O6Si2Ti [C222, orthorhombic], +3% (001) biaxial strain; PW91; calculated band gap: 3.95 eV
AlInP2 [P3m1, trigonal], -1% (11-20) biaxial strain; GW (G0W0@PBE); calculated band gap: 2.03 eV [experimental value: In0.5Al0.5P (zincblende random alloy, F-43m): smallest direct gap = 2.6 eV (film, low-temperature optical absorption)]
CoNiRuSi6 [P3m1, trigonal], uniaxial strain ε = -0.75% along [0001]; GGA-PBE; calculated band gap: 0.00 eV
InI (indium monoiodide) [Cmcm, orthorhombic], P = 6 GPa; r²SCAN; calculated band gap: 0.48 eV